Task: estimate the r2SCAN+U result for Li3Ni4F18 (space group P321).
Answer: volume per atom 10.4 Å3/atom

As measured, BiVO4 (Pbcn) has a volume of 13.44 Å³/atom (diffraction).
Q: What does DFT-PBE give for BiVO4 (space group Cmcm)?
A: The volume per atom is 12.2 Å3/atom.

Experiment gives BaCoO3 (P-6m2) a volume of 13.11 Å³/atom (diffraction).
Task: estimate the DFT (r2SCAN) result for BaCoO3 (space group P63/mmc).
Answer: volume per atom 12.3 Å3/atom

Q: What does DFT (r2SCAN) give for Na2 O6 Tc1 W1 (space group R3)?
A: The volume per atom is 12.5 Å3/atom.

Q: What does DFT (r2SCAN) give for K2 Pt1 Te1 (space group Cmcm)?
A: The volume per atom is 30.8 Å3/atom.

Q: What does DFT (r2SCAN) give for Ni1 Ta1 (space group Pm-3m)?
A: The volume per atom is 14.3 Å3/atom.

Q: What does DFT-PBE give for NaLi2BN2 (space group P42/mnm)?
A: The volume per atom is 11.0 Å3/atom.

Task: estimate the r2SCAN+rVV10 result for Ce1 I6 Na2 (space group R-3).
Answer: volume per atom 39.5 Å3/atom

Task: estimate the r2SCAN+rVV10 result for Cu2 Gd1 (space group Imma).
Answer: volume per atom 17.6 Å3/atom

Q: What does HSEsol give for Ba1 Li1 P2 Y1 (space group I-4m2)?
A: The volume per atom is 25.1 Å3/atom.

Task: estimate the DFT (r2SCAN) result for As1 Ba2 Ir2 Sb1 (space group Pmc21).
Answer: volume per atom 27.0 Å3/atom

Experimentally, Cu1 O1 (C2/c) has a volume of 10.13 Å³/atom (diffraction).
Q: What does DFT (r2SCAN) give for Cu1 O1 (space group P6422)?
A: The volume per atom is 9.8 Å3/atom.

Task: estimate the DFT (r2SCAN) result for rhombohedral GdCr3(BO3)4.
Answer: volume per atom 9.7 Å3/atom

Task: estimate the DFT (r2SCAN) result for As3 Cu2 K1 La2 (space group R-3m).
Answer: volume per atom 24.8 Å3/atom

Task: estimate the HSEsol result for F4 Ga1 Rb1 (space group P4/mbm).
Answer: volume per atom 14.5 Å3/atom

Q: What does r2SCAN+rVV10 give for KCu4Se4 (space group Cmmm)?
A: The volume per atom is 22.7 Å3/atom.